{"formula": "TiIrO₃", "sg": "R3̄m, no. 166", "xc": "PET-OMat-S (machine-learned potential)", "second-order elastic constant C44 [GPa]": 52.03, "Poisson's ratio from the Hill-averaged bulk and shear moduli": 0.395, "v_L (polycrystal) [km/s]": 5.468, "S-wave velocity of the polycrystalline material [km/s]": 2.274, "θ_D from the mean sound velocity [K]": 340.5}
{"formula": "Ni8Al", "sg": "I4/mmm", "xc": "PBEsol", "lowest zone-center optical phonon frequency (negative if imaginary) [cm^-1]": 186.2}
{"formula": "URhAl", "sg": "P6̄2m, no. 189", "observed": "band gap 0 eV (a metal, no gap)", "xc": "optB88-vdW", "calculated electronic band gap [eV]": 0.00}
{"formula": "CaAl₂As₂", "sg": "P6₃/mmc, no. 194", "case": "at the lattice parameters of CaTl₂As₂", "xc": "HSE06", "calculated minimum direct energy gap [eV]": 0.338}
{"formula": "NbPt3S3Se5", "sg": "P3m1", "xc": "r2SCAN+D3(BJ)", "mean atomic volume [Å3/atom]": 20.7}
{"formula": "CoPtCu₅", "sg": "Cm, no. 8", "case": "-1% (001) biaxial strain", "xc": "EAM (force field)", "mean atomic volume [Å3/atom]": 11.6}
{"formula": "Heusler-type trimanganese silicide", "case": "uniaxially strained by -1% along [111]", "observed": "unstrained Mn3Si (Fm-3m): volume 11.71 Å³/atom (diffraction)", "xc": "LDA", "mean atomic volume [Å3/atom]": 10.4}
{"formula": "tungsten disulfide (WS₂)", "sg": "P6̄m2, no. 187", "case": "under an applied pressure of 3 GPa", "observed": "WS2 (P-6m2): optical gap 2.0 eV (film, 1 layer, photoluminescence)", "xc": "r2SCAN+rVV10", "calculated electronic band gap [eV]": 1.25}
{"formula": "LiNbIrIn", "sg": "F4̄3m, no. 216", "xc": "PBEsol", "hole effective mass (harmonic mean over directions) [mₑ]": 0.253, "isotropic shear modulus μ (Hill approximation) [GPa]": 76.47, "polycrystalline Young's modulus (Hill) [GPa]": 199.6, "second-order elastic constant C11 [GPa]": 234.9, "second-order elastic constant C12 [GPa]": 138.2}
{"formula": "In₆NSb₂PAs₂", "sg": "Cm, no. 8", "case": "-1.2% (001) biaxial strain", "xc": "r2SCAN", "electronic density of states near the Fermi level (within about 0.4 eV) [states/eV per atom]": 0.120, "energy relative to the unstrained structure [meV atom⁻¹]": 2.216, "mean in-plane stress σ_∥ (positive = tensile) [GPa]": -1.088}
{"formula": "PbLaAlS₄", "sg": "P2₁/m, no. 11", "case": "at the lattice parameters of BaLaAlS₄", "xc": "PBEsol", "remark": "doubtful", "electron effective mass m* [mₑ]": 0.69}
{"formula": "Ba₂HfO₄", "sg": "I4/mmm, no. 139", "xc": "SevenNet-0 (machine-learned potential)", "formation energy from the elements [eV/atom]": -3.20}
{"formula": "rubidium ferrate (Rb₂FeO₄)", "sg": "Cmcm, no. 63", "case": "antiferromagnetic order between adjacent (001) planes", "xc": "PBEsol", "maximum local spin moment [Bohr magnetons]": 1.243, "total energy with respect to the ferromagnetically initialised solution [meV per Fe atom]": -3.17}
{"formula": "CaVIrGe₂", "sg": "I4̄m2, no. 119", "xc": "PBEsol", "net spin moment [μB per atom]": 0.13}
{"formula": "Ca₆W₂N₆O", "sg": "R3̄, no. 148", "xc": "HSE06", "optical absorption threshold at 10 per micron [eV]": 2.538, "R(589 nm) [%]": 21.15, "real refractive index (589 nm)": 2.703, "extinction coefficient κ (λ = 589 nm)": 0.000, "real refractive index (193 nm)": 2.260, "extinction coefficient κ (λ = 193 nm)": 1.537}
{"formula": "CoPtPdSi₃", "sg": "P4mm, no. 99", "case": "under an applied pressure of 20 GPa", "xc": "AM05", "electronic density of states near the Fermi level (within about 0.2 eV) [states/eV per atom]": 0.455}
{"formula": "KCuBi₂O₂Se₂", "sg": "P4̄m2, no. 115", "xc": "TASK", "remark": "doubtful", "hole effective mass (harmonic mean over directions) [mₑ]": 1.443}
{"formula": "BeCd5Te6", "sg": "P3m1", "case": "on the lattice of BeZn5Te6", "xc": "HSE06", "calculated electronic band gap [eV]": 2.16}
{"formula": "Na₂FeRuO₆", "sg": "R3̄, no. 148", "xc": "PBEsol", "mean atomic volume [Å3/atom]": 10.1}
{"formula": "Ca₂Pd₃AgGa₄", "sg": "P4̄m2, no. 115", "xc": "PET-OMAD-S (machine-learned potential)", "isotropic shear modulus μ (Hill approximation) [GPa]": 18.15, "polycrystalline Young's modulus (Hill) [GPa]": 50.88, "second-order elastic constant C11 [GPa]": 99.98, "second-order elastic constant C12 [GPa]": 66.38, "second-order elastic constant C13 [GPa]": 88.15, "second-order elastic constant C33 [GPa]": 122.6}
{"formula": "MgCuAlTe₃", "sg": "Cm, no. 8", "xc": "PBEsol", "θ_D from the mean sound velocity [K]": 214.1}
{"formula": "titanium monosilicide (TiSi)", "sg": "Cmmm, no. 65", "xc": "LDA (VWN)", "electronic density of states near the Fermi level (within about 0.2 eV) [states/eV per atom]": 0.588, "⟨v_F⟩ [10⁵ m/s]": 4.331}
{"formula": "iron monoaluminide (FeAl)", "sg": "Pnma, no. 62", "observed": "FeAl (Pm-3m): ordered moment 0 μB (for Fe)", "xc": "rev-vdW-DF2", "electronic density of states near the Fermi level (within about 0.4 eV) [states/eV per atom]": 0.808, "spin polarisation of the electronic states near the Fermi level [%]": -42.06, "maximum local spin moment [Bohr magnetons]": 1.840}
{"formula": "C₁₂H₁₂Cl₄AuN₂", "sg": "P1̄, no. 2", "xc": "HSE06+D3(BJ)", "remark": "doubtful: it includes the strain energy of another functional's geometry", "formation energy from the elements [eV/atom]": -0.16}
{"formula": "Mo₃Ru₃AgAl", "sg": "Pmm2, no. 25", "xc": "PBEsol", "electronic density of states near the Fermi level (within about 0.2 eV) [states/eV per atom]": 0.956}
{"formula": "NaGaS2", "sg": "I-42d", "xc": "PBEsol", "K_0 [GPa]": 36}
{"formula": "CaYSe₂", "sg": "R3̄m, no. 166", "xc": "vdW-DF2", "mean atomic volume [Å3/atom]": 26.6}
{"formula": "TiMoS₂Se₂", "sg": "P3m1, no. 156", "case": "uniaxially strained by +1.5% along [112̄0]", "xc": "HSE06+D3(BJ)", "calculated electronic band gap [eV]": 0.00}
{"formula": "cesium silver indium chloride double perovskite", "sg": "Fm3̄m, no. 225", "observed": "a = 10.469 Å (213 K, diffraction)", "xc": "PBEsol", "theoretical density [g/cc]": 4.162, "⟨d_NN⟩ [Å]": 2.773, "unit cell dimension a [Å]": 10.38, "average distance from the In site to its 6 nearest neighbors [Å]": 2.532}
{"formula": "BiAs₂InSe₂Te₄", "sg": "Pm, no. 6", "case": "(001) biaxial strain, ε_∥ = +3%, ε_⊥ = 0", "xc": "r2SCAN+rVV10", "energy relative to the unstrained structure [meV atom⁻¹]": 13.87, "mean in-plane stress σ_∥ (positive = tensile) [GPa]": 2.361}
{"formula": "tetragonal CsAuBr3 perovskite", "sg": "I4/mmm", "case": "-2.4% biaxial strain in the (001) plane", "observed": "unstrained CsAuBr3 (tetragonal distorted perovskite, I4/mmm): a = 7.759, c = 11.308 Å (powder X-ray diffraction)", "xc": "r2SCAN", "unit cell dimension a [Å]": 7.608, "c-axis length [Å]": 11.57, "theoretical density [g/cc]": 5.650, "⟨d_NN⟩ [Å]": 2.748, "minimum first-shell coordination distance d_min of Au [Å]": 2.466, "largest Au–ligand distance in the first coordination shell [Å]": 2.484}
{"formula": "Fe₈Pt₆CoPd", "sg": "P1̄, no. 2", "case": "under an applied pressure of 20 GPa", "xc": "PBEsol", "net spin moment [μB per atom]": 1.56}